DFT results

- RuAl2 [No. 70], -3% (001) biaxial strain: PET-MAD-S 1.6 (machine-learned potential) (remark: without LO-TO splitting) ω_max(Γ) 484 1/cm
- NbIrSi [No. 216], same cell size and shape as NbIrGe: DFT (r2SCAN) (remark: without LO-TO splitting) ω_max(Γ) 265 1/cm
- InAl3N2As2 [Cm]: DFT (r2SCAN) volume per atom 17.3 Å3/atom
- niobium monoselenide (NbSe) [No. 187]: rev-vdW-DF2 computed band gap 0.00 eV
- rutile iridium oxide, -1.2% (110) biaxial strain: optB88-vdW mean density of states in a window of roughly ±0.2 eV centred on EF 0.481 states/eV per atom
- InAl2GaBAs5 [No. 8]: DFT (r2SCAN) computed band gap 0.91 eV
- MoNiAl2 [No. 123]: SevenNet-l3i5 (machine-learned potential) (remark: doubtful: it relaxed to a cell whose proportions differ from the given one's by over 8%) Hill-averaged shear modulus GH 48.56 GPa, VRH Young's modulus 132.2 GPa, C11 229.1 GPa, C12 117.1 GPa, C13 146.6 GPa, C33 163.8 GPa
- hexagonal gallium phosphide: PET-MAD-S 1.6 (machine-learned potential) orientation-averaged phonon thermal conductivity at 300 K 100.7 W/mK, lattice thermal conductivity κ⊥ (normal to c) at 300 K 102.9 W/mK, κph ∥ c at 300 K 96.41 W/mK, average lattice thermal conductivity of the isotopically pure crystal at 300 K 109.4 W/mK; vs measured: GaP (F-43m): thermal conductivity = 79 W/(m K), thermal conductivity = 110 W/(m K) (300 K); GaP (zincblende, F-43m): thermal conductivity = 77 W/(m K) (298 K)
- TaMoRh6 [No. 187]: PBEsol+DMFT long-time d-shell moment in the paramagnet (maximum over sites) 0.081 μ_B, maximum instantaneous local moment of a d shell 1.800 μ_B, mass enhancement factor 1.163
- chalcopyrite magnesium silicon phosphide: DFT-PBEsol formation energy per atom -0.42 eV/atom
- Sr2Mg2Ag4AlIn3 [Cm]: SOGGA volume per atom 23.4 Å3/atom
- Hg5Se4Te [R3m], -1.2% uniaxial strain along [0001]: DFT (r2SCAN) average Poisson strain 0.373 %
- ordered BaS0.5Te0.5 [No. 160]: DFT (r2SCAN) volume per atom 38.2 Å3/atom
- ordered TiRhAs0.5P0.5 [No. 115]: DFT-PBEsol formation energy per atom -0.96 eV/atom
- Na2CaSnCl6 [No. 146]: PET-OMAD-S (machine-learned potential) lowest Γ-point phonon frequency excluding acoustic modes (imaginary reported as negative) 67.31 1/cm
- CaAu2Si2 [No. 139], same cell size and shape as CaAu2Ge2: hybrid DFT (HSE06) mean density of states in a window of roughly ±0.2 eV centred on EF 0.259 states/eV per atom
- Y4Te3Se2S2 [No. 5]: DFT (r2SCAN) mean clamped-ion dielectric constant 7.445, long-wavelength refractive index n∞ averaged over polarisation directions 2.729
- Ba2VO4 [No. 139]: HSE03 bulk modulus B0 99 GPa
- Te2PtS6 [No. 12]: r2SCAN+D3(BJ) formation energy per atom -0.15 eV/atom
- VTa2NbC4 [No. 47]: hybrid DFT (HSE06) mean density of states in a window of roughly ±0.2 eV centred on EF 0.325 states/eV per atom
- h-boron nitride [No. 194], under 4 GPa pressure: rev-vdW-DF2 volume per atom 8.2 Å3/atom; vs measured: BN (P63/mmc) at ambient pressure: volume = 9.04 Å³/atom (diffraction)
- B2 FeV, (001)-plane biaxial strain: -3%, cell clamped out of plane: DFT-PBEsol mean density of states in a window of roughly ±0.2 eV centred on EF 1.375 states/eV per atom, Fermi velocity averaged over the Fermi surface 2.769 10⁵ m/s, spin polarisation of the electronic states near the Fermi level 58.93 %, max. atomic spin moment ms 0.731 μ_B, average in-plane normal stress (+ tensile, − compressive) -17.39 GPa; vs measured: unstrained FeV (Pm-3m): ordered moment = 0.91 μB (for Fe, ordered alloy, average Fe moment)
- InAl2P2Sb [Cm], -1.2% uniaxial strain along [100]: MN15-L computed smallest direct gap 1.347 eV
- calcium telluride (CaTe) [No. 194], pressure 1.5 GPa, wurtzite (B4) input structure: DFT (r2SCAN) volume per atom 38.1 Å3/atom; vs measured: CaTe (Fm-3m) at ambient pressure: volume = 31.93 Å³/atom (diffraction)
- ZrPt2Ge3 [No. 6]: HSE03 computed band gap 0.00 eV
- Rh6Cu3Sn2Si [Immm]: PET-OMat-S (machine-learned potential) formation energy per atom -0.41 eV/atom
- Ta2WTiC4 [Cmmm]: MACE-MPA-0 (machine-learned potential) formation energy per atom -0.55 eV/atom
- MoSi2-type Cr2Al, under uniaxial strain of -1% in the [100] direction: PET-OMat-S (machine-learned potential) lowest Γ-point phonon frequency excluding acoustic modes (imaginary reported as negative) 196.0 1/cm
- ordered Ba0.5Sr0.5CaOTe [No. 156]: DFT (r2SCAN) ε(0) 11.8
- chalcopyrite copper gallium diselenide, +1% (100) biaxial strain: HISS lowest Γ-point phonon frequency excluding acoustic modes (imaginary reported as negative) 68.58 1/cm
- RbTaN2 [No. 166]: DFT (LDA) directional harmonic mean hole mass ⟨1/mh*⟩⁻¹ 0.336 m_e
- zinc-blende magnesium telluride: AFQMC volume per atom 33.4 Å3/atom; vs measured: MgTe (P63mc): volume = 33.00 Å³/atom (diffraction)